Crystal & Symmetry & Case & Theory & Remark & Result & observed \\
\hline
LiAlS2 & P3m1 & neutral Al vacancy, 36-atom cell & PBE & doubtful: the moment doesn't fit the electron count, so bands are partly filled on this k-mesh & net spin moment of the cell 2.033 μB; largest spin moment on one atom 0.597 μB & - \\
Hg1 Li1 Mg1 Pd1(110) & F-43m & 4.6 Å slab & PBE & - & mean distance to the nearest neighbour 2.727 Å; distance between the film's outermost nuclei 2.847 Å; shortest distance between two atoms 2.679 Å & - \\
zinc telluride(110) & F-43m & 10.9 Å slab & PBE & - & ionization potential 5.19 eV & ionisation energy = 5.75 eV ((110) face) \\
SnGe & F-43m & (110) surface, 6.5 Å film, hydrogen-capped & r2SCAN & - & electron affinity 3.52 eV & - \\
SnHf3O8 & C2/m & - & PBEsol & - & energy of formation -3.14 eV per atom & - \\
Cd1 Mg2 O6 Zn3 & R3 & - & vdW-DF2 & - & bulk modulus 106 GPa & - \\
Na2LiTe3 & Cmcm & (100) surface, 21.1 Å film & PBE & doubtful: it includes the strain energy of another functional's geometry & surface energy 0.30 J/m² & - \\
ZrTa2C3 & Pmmn & - & r2SCAN & - & lattice constant a 3.208 Å; lattice constant b 4.553 Å; lattice constant c 9.631 Å & - \\
zincblende gallium monophosphide & - & - & PBE+D3(BJ) & - & calculated widest gap near the Fermi level 1.640 eV; calculated gap between filled and empty levels 1.640 eV & band gap = 2.24 eV (sphalerite, 298 K) \\
Mo1 S2 Se2 W1 & P3m1 & - & HSE06@PBE & - & calculated widest gap near the Fermi level 1.240 eV; calculated gap between filled and empty levels 1.240 eV & Mo1 S2 Se2 W1 (alloy, P63/mmc): optical gap = 1.74 eV (nanostructure, UV-Vis absorbance) \\
Ni2 Pt1(10-11) & P-3m1 & 6.4 Å slab & PBE & - & calculated band gap 0.00 eV & - \\
O6 Sr2 Ti1 Zr1(100) & I4/m & 5.6 Å slab & PBEsol & - & electron affinity 1.79 eV & - \\